Computed values

Task: estimate the r²SCAN+D3(BJ) result for Nb2CSe2 [R-3m] (-1% biaxial strain in the (0001) plane).
Answer: average volume per atom 17.0 Å³ per atom

Q: What does GGA-PBEsol give for Ba2SrTlO [No. 123] (remark: without LO-TO splitting)?
A: The ω_max(Γ) is 223 cm-1.

Q: What does GGA-PBEsol give for TiSn3S6Se2 [No. 5]?
A: The ΔHf is -0.57 eV per atom.

Q: What does MACE-MPA-0 (machine-learned potential) give for TaPd4 [I4/m]?
A: The lowest optical phonon frequency at Γ (imaginary shown as negative) is 99.00 cm-1.

Q: What does SG4 give for TiAu4 [Pnma]?
A: The electronic DOS in a window of about ±0.4 eV centered on the Fermi energy is 0.452 states/eV per atom.

Task: estimate the GGA-PBEsol result for MgAu2Ga [No. 225] (biaxially strained by +2.4% in the (001) plane) (remark: doubtful: the k-mesh, or the interpolation on it, may be too coarse).
Answer: ΔE vs. the undeformed cell -0.904 meV/atom and mean in-plane stress (negative in compression) 0.133 GPa

Task: estimate the GGA-PBEsol result for CoPt3Al12 [P4/mmm] (-1.5% biaxial strain in the (001) plane).
Answer: electronic DOS in a window of about ±0.4 eV centered on the Fermi energy 0.404 states/eV per atom and mean in-plane stress (negative in compression) -4.444 GPa

Task: estimate the r²SCAN+SOC result for ZrTaNb6 [Amm2].
Answer: average volume per atom 18.6 Å³ per atom

Task: estimate the PET-OMAD-S (machine-learned potential) result for CdTiBr6 [R-3] (remark: without LO-TO splitting).
Answer: ω_max(Γ) 226 cm-1

Q: What does GGA-PBEsol give for MgAl10O16 [No. 160] (under uniaxial strain of +1.6% in the [1-100] direction, other dimensions fixed)?
A: The calculated energy gap is 4.37 eV.

Q: What does r2SCAN meta-GGA give for CoIn2TiO6 [No. 146] (biaxially strained by +1.5% in the (0001) plane) (remark: doubtful: the result may have an error that comes from the set-up or the analysis)?
A: The average electron effective mass is 0.56 m_0.

Task: estimate the PET-OMat-S (machine-learned potential) result for Zr2Fe2Ir4CoNi3Ga4 [Fmm2].
Answer: shear modulus (VRH average) 60.16 GPa, E_Hill 162.4 GPa, Hill-averaged Poisson ratio 0.349, longitudinal sound velocity vl (polycrystalline) 4.733 km/s, shear sound speed (polycrystalline) 2.277 km/s and θD^el 315.4 K

Q: What does GGA-PBEsol give for Co3Zn2B2 [No. 65]?
A: The electronic DOS in a window of about ±0.2 eV centered on the Fermi energy is 0.763 states/eV per atom, the electron spin polarization in an energy window around EF is -33.47 %, the shear modulus (VRH average) is 74.88 GPa, the E_Hill is 198.1 GPa, the max. atomic spin moment ms is 0.851 μB and the Hill-averaged Poisson ratio is 0.323.

Task: estimate the HSE06+BSE result for yttrium vanadate [No. 141] (biaxially strained by +2% in the (100) plane).
Answer: exciton binding energy (lowest direct state) 1.134 eV, EX (lowest bright state) 3.873 eV and BSE refractive index at 589 nm 2.102
In the lab, unstrained YVO4 (I41/amd) shows a refractive index of 1.97 (at 800 nm).

Q: What does rMS-RPBEl give for Yb2Eu2Bi2O [No. 139] (biaxially strained by +4.5% in the (001) plane) (remark: 4f moments left out)?
A: The net spin moment is 2.00 μB/atom.

Task: estimate the GGA-PBEsol result for VNi2Ga [P21/m].
Answer: ΔHf -0.29 eV per atom

Task: estimate the HSE06+D3 result for Ga2TeS [P-6m2] (P3m1 order with 0% unlike pairs).
Answer: ρ 4.732 g/cm³, average distance from each atom to its closest neighbor 2.464 Å, a-axis lattice constant 3.838 Å and c 32.91 Å

Q: What does GGA-PBEsol give for palladium monosulfide [No. 194] (biaxially strained by +2% in the (0001) plane)?
A: The ε⊥ (normal to the (0001) plane) is -1.997 %.

Task: estimate the r2SCAN meta-GGA result for Co2Rh3Pt2 [No. 12].
Answer: electronic DOS in a window of about ±0.2 eV centered on the Fermi energy 1.059 states/eV per atom, electron spin polarization in an energy window around EF -14.22 % and max. atomic spin moment ms 2.259 μB

Task: estimate the r2SCAN meta-GGA result for Sr2Pd4As3Pb [P-4m2].
Answer: calculated energy gap 0.00 eV

Task: estimate the GAM result for Sr2GaTe4 [No. 11] (remark: doubtful: it includes the strain energy of another functional's geometry).
Answer: ΔHf -0.78 eV per atom

Q: What does DFT-LDA give for hexagonal boron nitride (under uniaxial strain of -3.6% in the [1-100] direction)?
A: The average volume per atom is 8.5 Å³ per atom.
Experimentally, unstrained BN (P63/mmc) has a volume of 9.04 Å³/atom (diffraction).

Task: estimate the GGA-PBEsol result for Lu4CuIn3 [No. 123].
Answer: ΔHf -0.40 eV per atom

Q: What does PET-OMat-S (machine-learned potential) give for Mn6FeAlO2 [No. 225]?
A: The longitudinal sound velocity vl (polycrystalline) is 5.071 km/s, the shear sound speed (polycrystalline) is 2.670 km/s and the θD^el is 350.8 K.